Task: estimate the DFT-r2SCAN result for LiHfAs2 [R-3m] (nonmagnetic calculation).
Answer: density 6.86 g/cm³, cohesive energy 4.22 eV/atom and states at Fermi level 0.44 per eV per atom

Task: estimate the DFT-PBE result for CaYMnH6 [F-43m].
Answer: calculated least direct gap 1.45 eV

Q: What does DFT-r2SCAN give for NiS2 [Pnnm]?
A: The calculated band gap is 0.3 eV.
Experimentally, NiS2 (cubic pyrite, Pa-3) has a band gap of 0.3 eV (300 K, optical studies).

Task: estimate the DFT-r2SCAN result for VMo2N3 [P-62m].
Answer: net magnetic moment 0.0 μB/atom

Task: estimate the DFT-r2SCAN result for TiRh3B [Pm-3m].
Answer: net magnetic moment 0.0 μB/atom

Q: What does HSE06+D3 give for Na2PdO3 [C2/m]?
A: The net magnetic moment is 0.0 μB/atom.

Task: estimate the DFT-HSE06 result for Tl3CdF5 [C2/m].
Answer: calculated least direct gap 3.81 eV

Q: What does DFT-r2SCAN give for Nb2CoB2H [P4/mbm]?
A: The volume is 10 Å³/atom.

Task: estimate the DFT-r2SCAN result for HfTi2Cr3Ge3 [P21/c].
Answer: formation energy -0.5 eV/atom

Task: estimate the DFT-PBE result for GdMgAu2 [P63/mmc].
Answer: density 10.86 g/cm³, energy above competing phases -23 meV/atom, cohesive energy 3.58 eV/atom and states at Fermi level 0.75 per eV per atom

Q: What does DFT-PBE give for Yb7Au3 [P63mc]?
A: The formation energy is -0.6 eV/atom.

Q: What does DFT-PBE give for HfCrSi [Pnma]?
A: The formation energy is -0.6 eV/atom.